First-principles data

[HSE12] HgZn4S3Te2 [No. 160]: computed direct gap Eg,dir = 1.242 eV
[hybrid DFT (HSE06)] (100) IrSbS surface [No. 29], 12.1 Å film: computed direct gap Eg,dir = 0.907 eV
[DFT (r2SCAN)] (010) InGa2PSb2 surface [No. 8], 4.2 Å film: computed direct gap Eg,dir = 1.617 eV
[HISS+SOC] LuNbO4 (lutetium niobate) [No. 12], (001) surface, 6.7 Å film: computed direct gap Eg,dir = 6.259 eV
[r2SCAN+D4] γ-TeO2 [P212121], (100) surface, 10.7 Å film: computed direct gap Eg,dir = 3.292 eV; vs expt.: bulk TeO2 (alpha-TeO2 (paratellurite), P41212): smallest direct gap = 3.79 eV (powder, diffuse reflectance spectroscopy)
[HISS] LiCaAs, (001) film, about 8 Å thick, with Sr for the outermost Ca: computed direct gap Eg,dir = 0.919 eV
[hybrid DFT (HSE06)] In3Ga2P2As3 [No. 8]: computed direct gap Eg,dir = 0.955 eV
[hybrid DFT (HSE06)] (11-20) Al4PAs3 surface [No. 156], 7.9 Å film: computed direct gap Eg,dir = 2.460 eV
[HISS] (100) MgZnO2 surface [No. 115], 14.6 Å film: computed direct gap Eg,dir = 4.374 eV; vs expt.: MgZnO2 (alloy, P63mc): band gap = 4.5 eV (film)
[HISS] FrLuS2, (11-20)-oriented slab, about 8 Å thick (on the ordered crystal's own axes), with K for the outermost Fr: computed direct gap Eg,dir = 3.566 eV
[DFT-LDA] β-TeI [C2/m], sheet, 1 layer: computed direct gap Eg,dir = 0.964 eV; vs expt.: bulk TeI (α, P-1): optical gap = 1.32 eV (optical)
[r2SCAN+D3(BJ)] SnHgSe2 [No. 160], isolated sheet, 1 layer: computed direct gap Eg,dir = 0.526 eV
[r2SCAN+rVV10] Mo2STe3 [Pmn21]: computed direct gap Eg,dir = 0.997 eV
[DFT-LDA] InSiTe3 [P-31m]: computed direct gap Eg,dir = 0.621 eV
[HISS] NaAlH4 [I41/a]: computed direct gap Eg,dir = 6.512 eV
[hybrid DFT (HSE06)] SrO2 (strontium peroxide) [No. 71], (100) surface, 18.9 Å film: computed direct gap Eg,dir = 3.408 eV